[r2SCAN+rVV10] MgC2 in P4_2/mnm, (001) surface: surface energy γ = 0.53 J/m2
[diffusion Monte Carlo on cohesion (with LDA's fixed nodes)] Br2O3 in P-1: atomisation energy per atom calculated with diffusion QMC = 1.72 eV per atom
[r2SCAN+rVV10] YScTe3 in Cmcm: cell volume per atom = 29.3 Å³/atom
[r2SCAN] SrNbN3 in Immm: enthalpy of formation = -0.96 eV per atom
[r2SCAN+U] trilayer nickelate La4Ni3O8: bulk modulus B_0 = 142 GPa; vs experiment: bulk modulus = 134 GPa (synchrotron powder XRD in a diamond anvil cell)
[r2SCAN] YMo2Mn in P-1 (remark: the magnetic order is undecided): largest atomic magnetic moment = 4.06 Bohr magnetons, spontaneous magnetization = 0.06 T, absolute value of the spin polarization at E_F = 2 %, magnetic energy difference ΔE = E_other − E_FM (lowest-energy other order) = -195 meV per magnetic atom
[r2SCAN+U] Ca3ZnCoO6 in R-3c: spontaneous magnetization = 0.09 T
[r2SCAN] YAg3PdO4 in Pnma: density = 7.24 g/cm^3, decomposition energy (negative if stable) = 80 meV per atom, atomization energy per atom = 4.39 eV per atom